Simulation summary

Formula; Symmetry; System; Functional; Remark; Result; experiment
Ni3Si; Pm-3m; -2.4% uniaxial strain along [110], other dimensions held; PBEsol; -; "mean Fermi velocity 1.723 10⁵ m/s; Drude plasma energy (mean over directions) 1.879 eV; resistivity times mean free path, ρλ (mean over directions) 24.16 10⁻¹⁶ Ω m²; energy relative to the unstrained cell 8.441 meV/atom; uniaxial stress, positive in tension -11.38 GPa"; -
hexagonal VSe; P63/mmc, No. 194; -; LDA; "not the ground state; doubtful"; mean Fermi velocity 2.310 10⁵ m/s; -
ZnSe; Fm-3m; -; LDA; -; "mean Fermi velocity 5.366 10⁵ m/s; energy relative to the zinc blende structure 263.8 meV/atom"; -
trigonal Ag3Sb; P-3m1, No. 164; -; PBEsol; doubtful; mean Fermi velocity 11.23 10⁵ m/s; -
InAl; Fd-3m; -; LDA; doubtful; mean Fermi velocity 12.31 10⁵ m/s; -
cubic VFe2In; Fm-3m, No. 225; cell parameters taken from VFe2Al; PBEsol; -; "mean Fermi velocity 1.821 10⁵ m/s; largest spin moment on one atom 0.000 μB"; -
tetragonal TiAl3; P4/mmm, No. 123; -; PBE; doubtful; mean Fermi velocity 3.826 10⁵ m/s; -
CsCl-type ScCu; -; cell parameters taken from ScPt; r2SCAN; doubtful; mean Fermi velocity 5.286 10⁵ m/s; -
α-Ta2C; P-3m1; -3.6% biaxial strain in the (0001) plane, other dimensions held; RPBE; doubtful; mean Fermi velocity 4.096 10⁵ m/s; -
CrB-type CaSi; -; -; PBE; doubtful; mean Fermi velocity 3.485 10⁵ m/s; -
trigonal TiCuAl2; P3m1, No. 156; -; PBEsol; doubtful; mean Fermi velocity 2.649 10⁵ m/s; -
B2 ScPt; Pm-3m; -; PBEsol; doubtful; mean Fermi velocity 6.941 10⁵ m/s; -
trigonal RhCuAl2; P3m1, No. 156; -; PBEsol; -; "mean Fermi velocity 5.600 10⁵ m/s; shear modulus (Hill average) 50.98 GPa; Young's modulus (Hill average) 136.0 GPa; elastic constant C11 205.3 GPa; elastic constant C12 93.54 GPa; elastic constant C13 93.00 GPa"; -
fcc Ag; -; external pressure of 1.5 GPa; r2SCAN; -; "mean Fermi velocity 14.75 10⁵ m/s; Drude plasma energy (mean over directions) 9.402 eV; resistivity times mean free path, ρλ (mean over directions) 8.420 10⁻¹⁶ Ω m²"; Ag (Fm-3m) at ambient pressure: plasma energy = 9.01 eV (Drude fit by eye to infrared optical constants)
hexagonal LaTe; P63/mmc, No. 194; -; LDA; doubtful; mean Fermi velocity 3.795 10⁵ m/s; -
γ-CuTi-type TiAg; -; biaxially strained by -1.5% in the (001) plane; PBE+rVV10L; doubtful; "mean Fermi velocity 2.445 10⁵ m/s; energy relative to the unstrained cell 3.961 meV/atom"; -